PET-MAD-S 1.6+D3(BJ) (machine-learned potential) gives CsK2I3 [P-3m1] an elastic stiffness coefficient c44 of 11.36 GPa, a Poisson's ratio (Voigt–Reuss–Hill average) of 0.275, a longitudinal acoustic velocity (polycrystalline average) of 2.425 km s⁻¹, a vt (polycrystal) of 1.351 km s⁻¹ and a Debye temperature (elastic) of 124.2 K.

LDA gives Cu2Zn3Ga3 [R32] a density of states within about 0.2 eV of the Fermi energy of 0.173 states/eV per atom.

PET-OMat-S (machine-learned potential) predicts that Zn2Cd3S3Se2 [R3m] has an average volume per atom of 25.1 Å^3/atom.

revTPSS gives MnFe2Pt2Pd [P4/mmm] (on the lattice of MnFe2Pt2Ni) a total magnetic moment per atom of 1.81 μ_B/atom.

HLE17 gives Sn2GeSeTe2 [P3m1] (-2% biaxial strain in the (0001) plane) a theoretical lowest direct bandgap of 0.926 eV.

mBEEF gives CeZnIn [P63/mmc] (+2.25% biaxial strain in the (11-20) plane) a density of states within about 0.2 eV of the Fermi energy of 1.352 states/eV per atom, a spin polarisation near the Fermi level of 62.87 % and a largest local spin magnetic moment μ_spin of 1.148 μ_B.

HSE06 gives Ca4HgPb2 [R-3m] a ΔEf of -0.63 eV per atom.

r2SCAN gives X2-Y2SiO5 a shortest Si–X distance (X in the first shell) of 1.617 angstrom and a longest Si bond length in the first coordination shell of 1.646 angstrom.

HSE06 gives MgS [R3m] a me* of 0.27 m0.

PET-OMat-S (machine-learned potential) gives ScPb2VO6 [P4/mmm] an average volume per atom of 13.0 Å^3/atom.

SevenNet-0+D3(BJ) (machine-learned potential) gives KSbCl4 [C2/m] a Voigt–Reuss–Hill shear modulus of 8.30 GPa, a polycrystalline Young's modulus (Hill) of 21.40 GPa and a Poisson's ratio (Voigt–Reuss–Hill average) of 0.289.

CHGNet 0.3.0 (machine-learned potential) predicts that Pt2Sn3 [P21/m] has an average volume per atom of 23.3 Å^3/atom. When Pt2Sn3 (P63/mmc) is measured, the volume is 21.08 Å³/atom (diffraction).

AM05 predicts that NiAuPd3Ga [P-6m2] has a density of states within about 0.2 eV of the Fermi energy of 0.581 states/eV per atom.

r2SCAN gives Ag2SiS3 [P21/c] (+1% uniaxial strain along [010]) a cell length a of 6.603 angstrom, a b-axis lattice constant of 6.715 angstrom, a lattice constant c of 13.19 angstrom, a ρ of 4.381 g cm⁻³, a mean distance to the closest neighbouring atom of 2.261 angstrom and a shortest Si–X distance (X in the first shell) of 2.092 angstrom. In the lab, unstrained Ag2SiS3 (monoclinic, P21/c) shows a density of 4.3988 g/cm³ (calculated from X-ray cell).

MS-PBEl predicts that RuAg2Cu3 [P3m1] (remark: doubtful) has a spin polarisation near the Fermi level of 9.24 %.

r2SCAN-L gives PdAuCu3In [P3m1] a density of states within about 0.2 eV of the Fermi energy of 0.334 states/eV per atom.

BEEF-vdW gives CsClF [I4/mmm] an elastic stiffness coefficient c33 of 36.12 GPa, an elastic stiffness coefficient c44 of 3.74 GPa, a Poisson's ratio (Voigt–Reuss–Hill average) of 0.324, a longitudinal acoustic velocity (polycrystalline average) of 2.695 km s⁻¹, a vt (polycrystal) of 1.374 km s⁻¹ and a Debye temperature (elastic) of 145.2 K.

SOGGA predicts that Ca2MgAsN [P4/mmm] has a theoretical bandgap energy of 0.00 eV.

PBEsol gives epsilon-FeSi an incompressibility of 239 GPa. As measured, it has a bulk modulus of 184.7 GPa (B20, powder, 300 K, X-ray diffraction in diamond anvil cell).

r2SCAN predicts that Cs4Pb4I3Cl9 [Pm] has an average volume per atom of 37.4 Å^3/atom.

SevenNet-0 (machine-learned potential) predicts that Ag2CuAl2 [I4/mmm] has an elastic stiffness coefficient c11 of 90.33 GPa, an elastic stiffness coefficient c12 of 110.0 GPa, an elastic stiffness coefficient c13 of 99.56 GPa, an elastic stiffness coefficient c33 of 189.7 GPa and an elastic stiffness coefficient c44 of 26.50 GPa.

optB86b-vdW predicts that Hf3Co4Ge4 [Immm] (remark: doubtful: it includes the strain energy of another functional's geometry) has a ΔEf of -0.60 eV per atom.

PET-OMat-S (machine-learned potential) predicts that Hf2Ir2Co2SnAl [P-4m2] has an elastic stiffness coefficient c44 of 94.62 GPa, a Poisson's ratio (Voigt–Reuss–Hill average) of 0.310, a longitudinal acoustic velocity (polycrystalline average) of 4.632 km s⁻¹, a vt (polycrystal) of 2.428 km s⁻¹ and a Debye temperature (elastic) of 322.2 K.

MACE-MPA-0 (machine-learned potential) gives CoPtAl6 [P-6m2] an elastic stiffness coefficient c11 of 153.2 GPa, an elastic stiffness coefficient c12 of 174.9 GPa, an elastic stiffness coefficient c13 of 60.30 GPa, an elastic stiffness coefficient c33 of 284.3 GPa and an elastic stiffness coefficient c44 of 33.25 GPa.

r2SCAN gives AgFe2GaTe4 [C2] a total magnetic moment per atom of 0.95 μ_B/atom.

r2SCAN predicts that Mg2AgAlS4 [Aem2] has a ΔEf of -1.27 eV per atom.

rVV10 gives C8H20AsLiO4 [C2/c] (at 6 GPa) an average volume per atom of 7.0 Å^3/atom.

r2SCAN predicts that Ti4BC [Imma] (at 8 GPa) has a density of states within about 0.4 eV of the Fermi energy of 0.623 states/eV per atom.

PET-MAD-S 1.6 (machine-learned potential) predicts that LiAlSnSe4 [I-4] has an elastic stiffness coefficient c44 of 25.99 GPa, a Poisson's ratio (Voigt–Reuss–Hill average) of 0.251, a longitudinal acoustic velocity (polycrystalline average) of 3.327 km s⁻¹, a vt (polycrystal) of 1.919 km s⁻¹ and a Debye temperature (elastic) of 212.1 K.

r2SCAN+D3(BJ) gives InTe2 [P-3m1] a ΔEf of -0.24 eV per atom.

r2SCAN+D3(BJ) gives LuLiSn2 [P4/nmm] (remark: doubtful: it includes the strain energy of another functional's geometry) a ΔEf of -0.47 eV per atom.

r2SCAN gives SrMg3PbN4 [Cm] an incompressibility of 97 GPa.